Simulation summary

With PBEsol, we obtain for Ti2CaSrO6 in Cmcm, orthorhombic a volume of 11.6 Å3/atom.

With r²SCAN, we obtain for ordered Hf0.5Zr0.5O2 in I4_1/a, tetragonal a mass density of 8.302 g cm⁻³, an average nearest-neighbor distance of 2.052 angstrom, an a-axis length of 5.066 angstrom, a c-axis lattice parameter of 10.40 angstrom and a smallest separation between any zirconium atom and another atom of 2.082 angstrom.

Calculations on a 2D sheet of ZrPI (+1% in-plane biaxial strain) with PBEsol (remark: without LO-TO splitting) yield a highest phonon wavenumber at q = 0 (without LO–TO splitting) of 314 cm-1.

With PBEsol, we obtain for ordered AlAs0.5P0.5 in R3m, rhombohedral (remark: without LO-TO splitting) a highest phonon wavenumber at q = 0 (without LO–TO splitting) of 416 cm-1.

With LDA, we obtain for a 2D sheet of GeAsSe (+3% in-plane biaxial strain) a valence band maximum below the vacuum level of 5.87 eV.

With AM05, we obtain for Ti2N2O in Cmc2_1, orthorhombic (ε_biax = +1.5% in the (010) plane) (remark: doubtful) a direction-averaged hole mass mh (harmonic mean) of 1.709 m_0.

Calculations on SnHf in P2_13, cubic with PBEsol yield a formation energy of -0.36 eV atom⁻¹.

Calculations on Sn2Li7 in Cmmm, orthorhombic (uniaxial strain ∥ [010]: +1%) with PET-OMAD-S (machine-learned potential) yield a volume of 17.3 Å3/atom. As measured, unstrained Sn2Li7 (Cmmm) has a volume of 17.84 Å³/atom (diffraction).

With HSE06@PBE, we obtain for PtKRbI6 in F-43m, cubic a calculated direct band gap of 0.974 eV.

Calculations on ScB2N3 in R32 with rVV10 yield a volume of 11.7 Å3/atom.

Calculations on Sr2Ir2O5 in P4/mmm with LAK yield a density of electronic states g(E) within roughly 0.2 eV on either side of the Fermi level of 0.294 states/eV per atom, a spin polarization near the Fermi level of -77.53 % and a max. atomic spin moment ms of 0.959 μ_B.

With LDA, we obtain for ordered RuCl1.5Br1.5 in Amm2, orthorhombic (uniaxial strain ∥ [100]: +3%) a density of electronic states g(E) within roughly 0.2 eV on either side of the Fermi level of 0.793 states/eV per atom.

With r²SCAN, we obtain for In4N2PSb in Cm, monoclinic (ε_biax = +1% in the (001) plane) a volume of 22.4 Å3/atom.

Calculations on ZnAg3Mg2 in R-3m, rhombohedral with MACE-MPA-0 (machine-learned potential) yield a formation energy of -0.14 eV atom⁻¹.

Calculations on La2Se2HI in Pmm2, orthorhombic with MACE-MPA-0+D3(BJ) (machine-learned potential) yield a Voigt–Reuss–Hill shear modulus of 24.04 GPa and an E_VRH of 61.37 GPa.

Calculations on BaNi2Bi2O in P4/mmm with PBE (remark: doubtful) yield a density of electronic states g(E) within roughly 0.2 eV on either side of the Fermi level of 0.675 states/eV per atom.

Calculations on alpha-molybdenum diboride in P6/mmm, hexagonal (at the lattice parameters of TaB2) with LAK yield a density of electronic states g(E) within roughly 0.2 eV on either side of the Fermi level of 0.516 states/eV per atom and a Fermi velocity averaged over the Fermi surface of 6.304 10⁵ m/s.

Calculations on B2NP in R3m (+2% biaxial strain in the (0001) plane) with B3LYP yield a calculated direct band gap of 2.839 eV.

With PBEsol, we obtain for Sn3SiO8 in Immm (+2.25% biaxial strain in the (001) plane) a CBM effective mass of 0.19 m_0.

With PBEsol, we obtain for Rb2AgMnF6 in Fm-3m (+1.6% uniaxial strain along [111], other dimensions held) a magnetic moment per atom of 0.40 μB per atom.

With SCAN, we obtain for TiLaO2S in P4/mmm, tetragonal a density of electronic states g(E) within roughly 0.2 eV on either side of the Fermi level of 0.368 states/eV per atom.

With MACE-MPA-0+D3(BJ) (machine-learned potential), we obtain for Cd2HgZn3S6 in P3m1 a lowest Γ-point phonon frequency excluding acoustic modes (imaginary reported as negative) of 22.16 cm-1.

Calculations on ZnPbSe2 in R-3m, rhombohedral with SevenNet-0 (machine-learned potential) yield a volume of 24.3 Å3/atom.

With PBEsol, we obtain for wurtzite aluminium nitride (under +1.2% shear between [0001] and [11-20]) a CBM effective mass of 0.36 m_0.